compound & symmetry & case & method & remark & result & experimental value \\
\hline
GeSe & - & nanosheet & optB88-vdW & without LO-TO splitting & top zone-centre optical mode 269 cm⁻¹ & - \\
EuSnN2 & P3m1, trigonal & -0.8% biaxial strain in the (0001) plane & DFT (PBE) & - & Fermi velocity averaged over the Fermi surface 0.858 10⁵ m/s; largest local spin magnetic moment μ_spin 6.346 Bohr magnetons; strain energy 0.868 meV per atom; average of the two in-plane principal stresses (tension taken as positive) -0.817 GPa & - \\
LiPbAlBi2 & Pmmm, orthorhombic & +3.6% biaxial strain in the (001) plane & DFT (LDA) & - & strain energy 5.826 meV per atom; average of the two in-plane principal stresses (tension taken as positive) 0.619 GPa & - \\
Sr2InTaO6 & C2/m, monoclinic & +1% biaxial strain in the (100) plane & PET-OMat-S+D3(BJ) (machine-learned potential) & - & strain energy 2.452 meV per atom; average of the two in-plane principal stresses (tension taken as positive) 2.852 GPa & - \\
CoZnTe2 & P-4m2, tetragonal & +3% biaxial strain in the (001) plane & PBEsol+U & - & total magnetic moment per atom 0.00 μB/atom & - \\
K2AgFeF6 & Fm-3m, cubic & +2% uniaxial strain along [111] & LDA+U & not the ground state; doubtful & effective mass of electrons 7.78 m_0 & - \\
Mg2CdFeO4 & P4/mmm, tetragonal & - & DFT (PBEsol) & - & a 3.991 Å; length of lattice vector c 5.838 Å; D_calc 5.014 g/cm^3; mean nearest-neighbour (NN) spacing 2.114 Å; minimum first-shell distance around Mg 2.469 Å; d_max from Mg to its first coordination shell 2.476 Å & - \\
Hf3Ru2CoAs3 & Amm2, orthorhombic & - & DFT (PBE) & - & mean density of states in a window of roughly ±0.2 eV centred on EF 0.532 states/eV per atom & - \\
CaCu5-type LaNi5 & P6/mmm & - & DFT (PBEsol) & - & formation energy from the elements -0.27 eV atom⁻¹ & formation enthalpy = -159 kJ/mol (298 K, aluminium solution calorimetry) \\
8H-ZnS & - & - & MACE-MPA-0 (machine-learned potential) & - & mean atomic volume 20.2 Å³/atom & volume = 19.71 Å³/atom (8-layer polytype, diffraction) \\
CoNiO3 & R-3 & - & DFT (PBEsol) & - & theoretical bandgap energy 0.00 eV & - \\
Ga4TeSeS2 & P3m1, trigonal & - & PBE+D3(BJ) & doubtful: the gap is so narrow that the bands may be crossed or inverted & theoretical direct gap Eg,dir 0.051 eV & - \\